* Al6Cu3Ru in No. 156: PBEsol stiffness matrix element C33 290.5 GPa, stiffness matrix element C44 73.77 GPa, Poisson's ratio (Hill) 0.235, speed of sound (longitudinal, polycrystalline) 6.728 km s⁻¹, vt (polycrystal) 3.961 km s⁻¹, θD^el 532.7 K
* C2H5N7O4 in P21/c: LDA computed Eg 2.24 eV
* ordered Ge0.5Si0.5O2 in No. 43, uniaxially strained by +3% along [001], zero transverse strain: r²SCAN0 computed lowest direct bandgap 7.330 eV
* AgMoCl6 in No. 148, uniaxial strain ∥ [1-100]: +2%: BEEF-vdW net magnetization 0.12 μ_B/atom
* SnSe in I4/m, +1.6% biaxial strain in the (001) plane: PET-OMat-S (machine-learned potential) E(ε) − E(0) 0.790 meV per atom, mean in-plane normal stress in the tension-positive convention 0.214 GPa
* sulfur dioxide in No. 225: LDA (remark: doubtful: it includes the strain energy of another functional's geometry) structural energy difference relative to the Aea2 form 1261 meV per atom
* silicon monotelluride in No. 36, uniaxially strained by +1.5% along [001], zero transverse strain: rev-vdW-DF2 me* 0.21 m0
* Ti2PSn in No. 194: HSE06 (remark: doubtful: it includes the strain energy of another functional's geometry) formation energy -0.86 eV/atom
* CdBa2Te3 in No. 62: PBEsol volume per atom 36.2 Å³/atom; vs experiment: volume 37.20 Å³/atom (293 K, diffraction)
* Ga2Al8P4Sb5As in C2, +1% biaxial strain in the (001) plane: r²SCAN me* 0.22 m0
* niobium disulfide in No. 194: PBEsol+DMFT maximum long-time d-shell magnetic moment in the paramagnetic phase 0.255 Bohr magnetons, largest instantaneous d-shell moment m_inst 1.694 Bohr magnetons, effective mass enhancement 1.142
* ordered AlAs0.8Sb0.2 in No. 82: MS2 (remark: doubtful) me* 0.32 m0
* Mo6Ni5Nb in No. 71: r²SCAN (remark: doubtful: the reference from which the result counts may be unsound) formation energy 0.23 eV/atom
* Lu4Sc2RhO12 in P1: vdW-DF-C09 (remark: doubtful: it includes the strain energy of another functional's geometry) formation energy -3.19 eV/atom
* Fr2AsOF5 in No. 107: PBEsol (remark: doubtful: the cell isn't fully relaxed) lowest Γ-point phonon frequency excluding acoustic modes (imaginary reported as negative) 43.94 cm-1, ⟨ε∞⟩ 2.298, orientationally averaged refractive index in the long-wavelength limit 1.516, Δn (ne − no) 0.002
* NiFe2Mn in No. 123, -1.6% (001) biaxial strain: PBEsol (remark: doubtful) net magnetization 0.66 μ_B/atom
* OsMn5 in No. 38: HSE06 DOS near EF (about ±0.2 eV) 0.710 states/eV per atom
* CoFeCl3I in No. 1: r²SCAN volume per atom 29.3 Å³/atom
* NbSrS3 in No. 221: rSCAN formation energy -1.55 eV/atom
* NiCuNb in No. 28: PBEsol+SOC DOS near EF (about ±0.4 eV) 1.325 states/eV per atom
* TlCuSnTe3 in P21/m: PET-OMAD-S (machine-learned potential) (remark: without LO-TO splitting) highest phonon wavenumber at q = 0 (without LO–TO splitting) 187 cm-1
* AsSe2 in No. 164: HSE06 computed Eg 0.00 eV
* SnCdPb2Se4 in No. 166: SevenNet-l3i5 (machine-learned potential) (remark: without LO-TO splitting) highest phonon wavenumber at q = 0 (without LO–TO splitting) 161 cm-1
* silicon tetrafluoride in No. 217: LDA arithmetic mean of the Voigt and Reuss shear moduli 7.75 GPa, E_VRH 20.19 GPa, stiffness matrix element C11 22.00 GPa, stiffness matrix element C12 14.60 GPa, stiffness matrix element C44 12.64 GPa
* NbSc2SbO8 in No. 65, in the unit cell of Sc2BiSbO8: r²SCAN me* 0.80 m0
* LiSeAsS in Cm, +1% biaxial strain in the (100) plane: SCAN volume per atom 20.8 Å³/atom
* Sc2Sb2Se3Te3 in Pm, at 4 GPa: rev-vdW-DF2 volume per atom 25.6 Å³/atom
* Pt6Pd2Si in No. 71, uniaxial strain ∥ [010]: -0.5%: r²SCAN longest Si bond length in the first coordination shell 2.737 Å, average lateral strain 0.190 %
* SnSeO5 in No. 15: HSE06 computed lowest direct bandgap 3.655 eV
* Cu3Mg3P4 in No. 215: LDA DOS near EF (about ±0.2 eV) 0.457 states/eV per atom
* NdCuSn3 in I4mm: PBEsol+SOC (remark: not the ground state) net magnetization 0.73 μ_B/atom
* Te2O2SeS in No. 6, +2% (001) biaxial strain: LDA computed Eg 1.20 eV